{"formula": "SnO", "sg": "I4/m", "case": "ε_biax = +2.4% in the (100) plane, all other strains zero", "xc": "r²SCAN+rVV10", "harmonic mean of the directional hole effective masses [m_0]": 1.062, "energy difference ΔE with respect to the unstrained lattice [meV atom⁻¹]": 3.429, "avg. in-plane stress (+ = tension) [GPa]": 1.290}
{"formula": "C10H34N4Li2O22P4", "sg": "P-1", "xc": "LDA", "remark": "doubtful: it includes the strain energy of another functional's geometry", "E_form [eV atom⁻¹]": -1.14}
{"formula": "PdMo", "sg": "Pmma", "case": "+4.5% (100) biaxial strain", "xc": "OFR2", "calculated bandgap [eV]": 0.00}
{"formula": "Ni3Pt5Fe2", "sg": "C2/m", "xc": "PBEsol", "density of states N(E) averaged over approximately EF ± 0.2 eV [states/eV per atom]": 0.983, "electron spin polarization in an energy window around EF [%]": -38.26, "largest atomic spin magnetic moment [μ_B]": 3.001}
{"formula": "YAlCO", "sg": "R-3m", "case": "-0.8% uniaxial strain along [11-20]", "xc": "HSE06", "calculated bandgap [eV]": 1.22}
{"formula": "CO2-I", "xc": "BEEF-vdW", "V/N [Å^3/atom]": 16.1, "expt.": "volume = 14.82 Å³/atom (150 K, diffraction)"}
{"formula": "Sn6AgNi2", "sg": "C2/m", "case": "+1.5% (001) biaxial strain", "xc": "r2SCAN", "largest Ni–ligand distance in the first coordination shell [angstrom]": 2.867, "strain perpendicular to the (001) plane [%]": -1.532}
{"formula": "ordered In0.5Ga0.5Se", "sg": "P4/mmm", "xc": "LDA", "V/N [Å^3/atom]": 22.0}
{"formula": "C5H6IN3O2", "sg": "P212121", "xc": "r²SCAN+D3(BJ)", "electron effective mass [m_0]": 5.47}
{"formula": "ordered Zn0.25Hg0.75S0.25Te0.75", "sg": "Pmm2", "xc": "PET-OMAD-S (machine-learned potential)", "lowest zone-center optical phonon frequency (negative if imaginary) [cm^-1]": 11.71}
{"formula": "LiLuCl4", "sg": "I41/a", "case": "+2.4% biaxial strain in the (100) plane", "xc": "r2SCAN", "calculated bandgap [eV]": 5.28}
{"formula": "Ti3W2", "sg": "R-3m", "xc": "PBEsol", "density of states N(E) averaged over approximately EF ± 0.2 eV [states/eV per atom]": 1.242}
{"formula": "ReZrS4", "case": "nanosheet, in the MoReS4 lattice", "xc": "r2SCAN", "WF [eV]": 5.92}
{"formula": "Mn23Si6", "sg": "Fm-3m", "case": "at 1.5 GPa", "xc": "BEEF-vdW", "remark": "doubtful", "magnetic moment [μ_B/atom]": 0.81}
{"formula": "IrSrBa2Se6", "sg": "Fm-3m", "xc": "SevenNet-l3i5 (machine-learned potential)", "V/N [Å^3/atom]": 30.9}
{"formula": "ordered Hf0.5Zr0.5O2", "sg": "I41/a", "case": "-0.5% (001) biaxial strain", "xc": "r2SCAN", "energy difference ΔE with respect to the unstrained lattice [meV atom⁻¹]": 1.225, "avg. in-plane stress (+ = tension) [GPa]": -3.092}
{"formula": "Li2RbTlTe2", "sg": "P4mm", "xc": "MACE-MPA-0 (machine-learned potential)", "lowest zone-center optical phonon frequency (negative if imaginary) [cm^-1]": 33.57}
{"formula": "Pd2Ge", "sg": "P4/nmm", "case": "+1.2% (001) biaxial strain", "xc": "SG4", "V/N [Å^3/atom]": 15.3}
{"formula": "FeO", "sg": "P63/mmc", "case": "parallel magnetic moments", "xc": "PBEsol", "calculated bandgap [eV]": 0.00}
{"formula": "C4H8N3O4P", "sg": "P1", "case": "under 1.5 GPa", "xc": "HSE06+D3", "calculated bandgap [eV]": 4.57}
{"formula": "Na5PO4Te", "sg": "P4/nmm", "xc": "PBEsol", "elastic stiffness coefficient c33 [GPa]": 43.16, "elastic stiffness coefficient c44 [GPa]": 19.41, "ν (Hill average)": 0.292, "speed of sound (longitudinal, polycrystalline) [km s⁻¹]": 4.569, "polycrystalline transverse sound velocity [km s⁻¹]": 2.475, "θD from elastic constants [K]": 308.6}
{"formula": "FeMnPtPd2Ni3", "sg": "Pm", "case": "at 6 GPa", "xc": "PBEsol", "largest Fe–ligand distance in the first coordination shell [angstrom]": 2.690, "dilatation ΔV/V [%]": -2.658}
{"formula": "Hg4BeSe5", "sg": "I-4", "xc": "r2SCAN", "V/N [Å^3/atom]": 26.5}
{"formula": "NiCeSi", "sg": "P63/mmc", "xc": "PET-OMat-S (machine-learned potential)", "elastic stiffness coefficient c44 [GPa]": 36.04, "ν (Hill average)": 0.354, "speed of sound (longitudinal, polycrystalline) [km s⁻¹]": 4.586, "polycrystalline transverse sound velocity [km s⁻¹]": 2.180, "θD from elastic constants [K]": 275.0}